Simulation summary

1T-PtS2 / r2SCAN+rVV10 / formation energy -0.44 eV per atom; vs measured: formation enthalpy = -108.8 kJ/mol
beta-FeB / PET-OMat (a learned potential that was trained on PBE), at its own relaxed structure and not DFT's / volume 8.0 Å³ per atom; vs measured: volume = 8.23 Å³/atom (300 K, diffraction)
NiSO4 [Cmcm] / vdW-DF2 / lattice constant a 5.276 Å / lattice constant b 8.041 Å / lattice constant c 6.517 Å; vs measured: a = 5.155, b = 7.842, c = 6.338 Å (diffraction, on the paper's own axes)
antiferroelectric KCN / B3LYP, Reuss's bound, as under hydrostatic pressure / bulk modulus 15 GPa; vs measured: KCN (cubic, Fm-3m): bulk modulus = 14.3 GPa (single crystal, 298 K, derived from single-crystal elastic constants)
HgCs2Se2 [Pbam] / r2SCAN+rVV10, corrected for spin-orbit coupling / formation energy -1.06 eV per atom
Cu3Ba4Ge20 [Pm-3n] / PBE+D3 / longitudinal speed of sound 4.06 km/s / transverse speed of sound 2.14 km/s / Debye temperature 251 K; vs measured: Debye temperature = 258 K (clathrate, single crystal, single-crystal X-ray diffraction)
CeN [Fm-3m] / r2SCAN+D3 / calculated band gap 0.00 eV; vs measured: band gap = 0 eV (a metal, no gap)
CeB4 [P4/mbm] / r2SCAN-L / formation energy -0.65 eV per atom
δ-Y2S3 / BEEF-vdW / volume 24.2 Å³ per atom; vs measured: volume = 23.57 Å³/atom (293 K, diffraction)
green phase CuYb2BaO5 / BLYP / lattice constant a 12.271 Å / lattice constant b 5.700 Å / lattice constant c 7.412 Å; vs measured: a = 12.065, b = 5.615, c = 7.057 Å (diffraction, on the paper's own axes)
SrO2 [I4/mmm] / vdW-DF-cx / formation energy -2.06 eV per atom; vs measured: formation enthalpy = -153.6 kcal/mol (298 K)
NiGd [Cmcm] / rev-vdW-DF2 / volume 20.1 Å³ per atom; vs measured: volume = 20.62 Å³/atom (diffraction)